Computed values

Crystal & Space group & expt. & Theory & Remark & Formation energy from the elements [eV atom⁻¹] \\
\hline
Ti4Al3 & P6/mmm & - & rMS-RPBEl & - & -0.35 \\
Ag$_4$SrAs$_2$ & R$\bar{3}$m, rhombohedral & - & PET-OMat-S (machine-learned potential) & - & -0.32 \\
BaCu$_2$O$_2$ & I4$_1$/amd, tetragonal & - & HSE06 & - & -1.42 \\
YTlGeCl6 & P312 & - & PBEsol & - & -1.57 \\
Ga5Al3As8 & Amm2 & - & PET-OMAD-S (machine-learned potential) & - & -0.35 \\
NbPd & P4/nmm, tetragonal & - & r2SCAN+SOC & - & -0.30 \\
TaVPt$_6$ & Cmmm, orthorhombic & - & PET-OMat-S (machine-learned potential) & - & -0.59 \\
ordered Ta$_{0.5}$Nb$_{0.5}$N & Amm2, orthorhombic & - & optB88-vdW & - & -1.25 \\
Ag$_2$Sc$_4$BiAsSe$_4$ & C222, orthorhombic & - & r2SCAN & - & -1.01 \\
Na$_3$In$_3$Se$_2$S$_4$ & C2/m, monoclinic & - & r2SCAN & - & -1.07 \\
InGaV2As4 & Amm2 & - & HSE06 & - & -0.35 \\
Cd$_2$HgSSe$_2$ & Cmc2$_1$, orthorhombic & - & PBEsol & - & -0.45 \\
Sc2Nb2SnGe & Imma & - & PET-OMAD-S (machine-learned potential) & - & -0.57 \\
Ni$_4$AlAs$_3$ & P$\bar{6}$m2, hexagonal & - & SCAN+rVV10 & doubtful: it includes the strain energy of another functional's geometry & -0.39 \\
A15 V$_3$Au & Pm$\bar{3}$n, cubic & - & HSE06 & doubtful: it includes the strain energy of another functional's geometry & -0.04 \\
Zr$_2$Ir$_3$In$_2$ & R$\bar{3}$m, rhombohedral & - & LDA & doubtful: it includes the strain energy of another functional's geometry & -0.63 \\
CaC2-type yttrium dicarbide & - & formation enthalpy -98.01 kJ/mol (High-temperature mass spectrometry of De Maria et al.) & HSE06 & - & -0.30 \\
Sc3Al & Pm-3m & - & PBEsol & - & -0.26 \\
Cs$_2$CdMgI$_2$Br$_4$ & I4/mmm, tetragonal & - & PBEsol & - & -1.46 \\
ordered YAs$_{0.25}$Sb$_{0.75}$ & Cmmm, orthorhombic & - & mBEEF & - & -1.38 \\
Ba$_2$BiNbO$_6$ & C2/m, monoclinic & - & r2SCAN & - & -2.70 \\
Sr$_2$AuAs & R3m, rhombohedral & - & r2SCAN & - & -1.04 \\
Zr$_2$AuAl$_2$ & P4/mbm, tetragonal & - & AM05 & doubtful: it includes the strain energy of another functional's geometry & -0.59 \\
ordered Hf$_{0.8}$Zr$_{0.2}$ & I4/m, tetragonal & - & BEEF-vdW & - & 0.07 \\